GGA-PBEsol run on SnHfSi2O8 (#12) finished: average volume per atom = 10.0 Å³ per atom
MS-B86bl run on CuAu-ordered CuAlS2 finished: average volume per atom = 18.6 Å³ per atom; vs experimental value: CuAlS2 (I-42d): volume = 18.57 Å³/atom (diffraction)
PET-OMAD-S (machine-learned potential) run on MgTi2O5 (#63) finished: average volume per atom = 13.0 Å³ per atom; vs experimental value: volume = 11.37 Å³/atom (diffraction)
SevenNet-0 (machine-learned potential) run on B3GaAs4 (#156) finished: average volume per atom = 15.8 Å³ per atom
GGA-PBEsol run on MgHfZn4 (#191) finished: average volume per atom = 16.3 Å³ per atom
GGA-PBEsol run on AgNaSn2Cl6 (#146) finished: average volume per atom = 27.4 Å³ per atom
r²SCAN run on O3-LiMoO2 finished: average volume per atom = 8.9 Å³ per atom
MACE-MPA-0 (machine-learned potential) run on Cd4S3Se (I4/mmm), -2% uniaxial strain along [100] finished: average volume per atom = 21.4 Å³ per atom
r2SCAN+D4 run on cubic InN finished: average volume per atom = 15.5 Å³ per atom; vs experimental value: InN (P63mc): volume = 15.39 Å³/atom (diffraction)
r²SCAN run on BaHgAsH (P4/nmm) finished: average volume per atom = 23.1 Å³ per atom
mBEEF run on HgIn4Sb4S (R3m) (remark: doubtful: the cell isn't fully relaxed) finished: average volume per atom = 33.6 Å³ per atom
PET-OMat-S (machine-learned potential) run on Fe4SiGe3 (#229) finished: average volume per atom = 11.6 Å³ per atom